W2S3Se in P-6m2, P-6m2 order with 15% unlike pairs
functional: DFT-HSE06
theoretical VBM–CBM gap: 1.57 eV

FeSbAs in Pmn21, (001) biaxial strain, ε∥ = +1%, ε⊥ = 0
functional: LAK
theoretical VBM–CBM gap: 0.35 eV

InAlS3 in P63/mmc
functional: HSE06+D3(BJ)
theoretical VBM–CBM gap: 1.96 eV

InGaP2 in P3m1, -3% biaxial strain in the (0001) plane
functional: GW (G0W0 from PBE)
theoretical VBM–CBM gap: 1.50 eV
experimental value: unstrained InGaP2 (alloy, F-43m): band gap 1.9 eV (295 K)

RuNi2Si in Fm-3m
functional: LAK
theoretical VBM–CBM gap: 0.00 eV

MgCd3Te4 in P3m1
functional: PBE0@PBE
theoretical VBM–CBM gap: 2.28 eV

ScGaAlN3 in P3m1
functional: DFT-PBE
theoretical VBM–CBM gap: 1.38 eV

Al2B2N3Sb in Amm2, at p = 4 GPa
functional: revPBE
theoretical VBM–CBM gap: 0.00 eV

Al2SeS in Pmn21
functional: GW (G0W0 from PBE)
theoretical VBM–CBM gap: 2.66 eV

Hf3WO8 in P-4m2
functional: DFT-HSE06
theoretical VBM–CBM gap: 0.00 eV

Ge5Si9 in Imm2, +3.38% shear strain between [100] and [001]
functional: GFN1-xTB (tight binding)
remark: doubtful: the gap is so narrow that the bands may be crossed or inverted
theoretical VBM–CBM gap: 0.07 eV

SnSiO4 in I-4, +0.5% biaxial strain parallel to (110)
functional: HSE06@PBE
theoretical VBM–CBM gap: 5.06 eV

La4N3F3 in P2/m
functional: DFT-PBE
theoretical VBM–CBM gap: 1.03 eV

PTO in Amm2, with the lattice vectors of PbZrO3
functional: DFT (LDA)
theoretical VBM–CBM gap: 2.33 eV

BiVC2 in P63mc, -2.4% biaxial strain parallel to (0001)
functional: r2SCAN+rVV10
theoretical VBM–CBM gap: 0.19 eV

Li3CuO3 in P42/mnm, -1.5% biaxial strain in the (001) plane
functional: B3LYP
theoretical VBM–CBM gap: 3.08 eV
experimental value: Li3CuO3 (phase not stated): band gap 0.88 eV (298 K, n-type)

barium orthotitanate in I4/mmm
functional: WC
theoretical VBM–CBM gap: 1.75 eV

wurtzite BP in P63mc
functional: DFT-r2SCAN
theoretical VBM–CBM gap: 1.20 eV
experimental value: BP (zinc blende, F-43m): band gap 2.0 eV

YNbO4 in Cmmm
functional: mBJ
theoretical VBM–CBM gap: 3.15 eV
experimental value: YNbO4 (C2/c): band gap 4.4 eV (transmittance)

Co3Ni2Si10 in R-3m, -2% uniaxial strain along [1-100]
functional: DFT-PBEsol
theoretical VBM–CBM gap: 0.00 eV

hexagonal potassium antimonide, at p = 3 GPa
functional: GW (G0W0 from PBEsol)
theoretical VBM–CBM gap: 1.12 eV
experimental value: K3Sb (hexagonal, Na3As type, P63/mmc): band gap 1.1 eV (n-type)

rhombohedral graphite (carbon), R-3m configuration 1 prior to optimization
functional: rev-vdW-DF2
theoretical VBM–CBM gap: 0.00 eV
experimental value: C (phase not stated): band gap 5.2 eV

GeSnC in P3m1
functional: revTPSS
theoretical VBM–CBM gap: 0.00 eV

AuMn in Pm-3m, with the lattice vectors of AuZn
functional: DFT-PBE
theoretical VBM–CBM gap: 0.00 eV
experimental value: unstrained AuMn (phase not stated): band gap 0 eV (metallic, no gap)